formula & symmetry & system & functional & remark & result & lab value \\
\hline
YSc2InN4 & I4/mmm & +6.75% shear strain between [110] and [001] & DFT-PBEsol & - & strain-induced change in total energy 22.28 meV atom⁻¹; τ 8.525 GPa & - \\
B2 NiAl & Pm-3m & at 12 GPa & DFT-PBE & - & computed band gap Eg 0.0 eV & NiAl (CsCl structure, Pm-3m) at ambient pressure: band gap 0 eV (metallic, no gap) \\
NaVSe2 & R-3m, #166 & on the lattice of NaInSe2 & DFT (LDA) & - & magnetic moment per atom 0.5 μB per atom & - \\
RbTaO3 & R3m, #160 & - & DFT-PBE & - & min. optical phonon freq. at Γ (imag. as negative) 139.9 cm-1; average electronic part of the relative permittivity 5.152; static refractive index n(0) averaged over directions 2.270; extraordinary minus ordinary refractive index -0.066 & - \\
hexagonal YAlO3 & P6_3/mmc, #194 & +3% biaxial strain in the (11-20) plane & PBE0@PBE & - & computed band gap Eg 5.8 eV & - \\
CsCdBr3 & P6_3/mmc, #194 & - & DFT-PBEsol & without LO-TO splitting & maximum zone-center phonon frequency (no LO-TO splitting) 182 cm-1 & - \\
PbTiO3 & P4mm, #99 & +2.4% biaxial strain in the (001) plane & vdW-DF-C09 & - & strain-induced change in total energy 12.55 meV atom⁻¹; mean in-plane stress (negative in compression) 6.880 GPa & - \\
ordered Ta0.2Nb0.8N & P-6m2, #187 & +1.2% biaxial strain in the (11-20) plane & DFT-r2SCAN & - & lattice parameter along the a axis 2.972 Å; length of lattice vector c 14.57 Å; volumetric mass density 9.362 g/cc; mean nearest-neighbour distance 2.237 Å; shortest Ta nearest-neighbour distance 2.233 Å; first-shell Ta bond distance (max.) 2.250 Å & - \\
ZrSiO4 & I4_1md, #109 & - & DFT-PBE & - & computed direct band gap 3.010 eV & - \\
Ba2ZrSnO6 & P4/mmm, #123 & at 12 GPa & DFT-PBE & - & lattice parameter along the a axis 5.802 Å; length of lattice vector c 4.129 Å; volumetric mass density 6.937 g/cc; mean nearest-neighbour distance 2.220 Å; shortest Sn nearest-neighbour distance 2.042 Å; first-shell Sn bond distance (max.) 2.065 Å & - \\
Hf2GeO6 & Immm & - & DFT-PBEsol & - & E_f -2.7 eV atom⁻¹ & - \\
Ca3Mg3Gd2 & R-3m, #166 & - & PET-OMat-S (machine-learned potential) & - & B0 26 GPa & - \\
HgBe4SSe4 & Imm2, #44 & - & PET-MAD-S 1.6 (machine-learned potential) & - & E_f -0.8 eV atom⁻¹ & - \\
InAlO3 & R3m, #160 & - & DFT-PBE & - & B0 182 GPa & - \\
NaCsGeF6 & F-43m, #216 & on the lattice of NaTlGeF6 & GW (G0W0@PBEsol) & - & computed direct band gap 10.57 eV & - \\
TiYLu2O6 & R32, #155 & - & DFT-PBE & doubtful: it includes the strain energy of another functional's geometry & E_f -3.1 eV atom⁻¹ & - \\
SnGe2SeTe2 & P3m1, #156 & +3.6% shear strain between [0001] and [1-100] & DFT (LDA) & - & mean nearest-neighbour distance 2.810 Å; shortest Sn nearest-neighbour distance 2.814 Å; first-shell Sn bond distance (max.) 2.833 Å & - \\
SrAl2Si2 & P-3m1, #164 & +1% uniaxial strain along [0001] & DFT-PBEsol & - & D(E) averaged from about 0.2 eV below to about 0.2 eV above EF 0.146 states/eV per atom; strain-induced change in total energy 0.609 meV atom⁻¹; applied uniaxial stress (σ > 0 for tension) 0.906 GPa & - \\
D0a TaNi3 & - & +1.5% uniaxial strain along [001] & DFT-PBE & - & volume per atom 12 Å3/atom & unstrained TaNi3 (Pmmn): volume 12.22 Å³/atom (diffraction) \\
AlP2N3 & C2/m, #12 & - & rev-vdW-DF2 & doubtful & D(E) averaged from about 0.4 eV below to about 0.4 eV above EF 0.161 states/eV per atom & - \\
ordered Sc0.5In0.5N & C2/m, #12 & -2.25% biaxial strain in the (001) plane & PET-MAD-S 1.6 (machine-learned potential) & - & strain-induced change in total energy 15.20 meV atom⁻¹; mean in-plane stress (negative in compression) -9.481 GPa & - \\
LuY & Pm-3m, #221 & - & SCAN & doubtful: it includes the strain energy of another functional's geometry & energy relative to the P-6m2 phase 101.4 meV atom⁻¹ & - \\
Pb6Se5Te & P3m1 & - & SevenNet-0 (machine-learned potential) & - & Hill shear modulus 4.50 GPa; VRH Young's modulus 12.79 GPa; C11 38.70 GPa; C12 37.89 GPa; C13 8.97 GPa; C33 57.92 GPa & - \\
AlGaMgO4 & R3m, #160 & - & DFT-HSE06 & - & computed band gap Eg 4.4 eV & - \\
antifluorite K2Se & - & - & WC & - & volume per atom 37 Å3/atom & volume 37.69 Å³/atom (diffraction) \\
HfNiGeSi & Pmn21 & -2.4% biaxial strain in the (010) plane & DFT-PBEsol & - & D(E) averaged from about 0.2 eV below to about 0.2 eV above EF 0.251 states/eV per atom; strain-induced change in total energy 12.04 meV atom⁻¹; mean in-plane stress (negative in compression) -5.460 GPa & - \\
Ti5B2Si & I4/mcm, #140 & - & DFT (LDA) & - & volume per atom 13 Å3/atom & - \\
TaV2MoCN3 & P3m1, #156 & +2.4% biaxial strain in the (0001) plane & MACE-MPA-0 (machine-learned potential) & - & volume per atom 10 Å3/atom & - \\
SiBr4 & P-43m, #215 & - & rev-vdW-DF2 & - & computed band gap Eg 3.1 eV & - \\
Na3MnTlIn & C2221 & - & DFT-PBE & - & volume per atom 28 Å3/atom & - \\
LiCrGe3O8 & Pc, #7 & - & PBE+U & - & computed band gap on the k-point mesh, which may exceed the true gap (0 if below 0.1 eV) 2.10 eV & - \\
VCoNiSi6 & I4mm, #107 & +3% biaxial strain in the (001) plane, other dimensions held & MACE-MPA-0 (machine-learned potential) & - & strain-induced change in total energy 21.68 meV atom⁻¹; mean in-plane stress (negative in compression) 7.834 GPa & - \\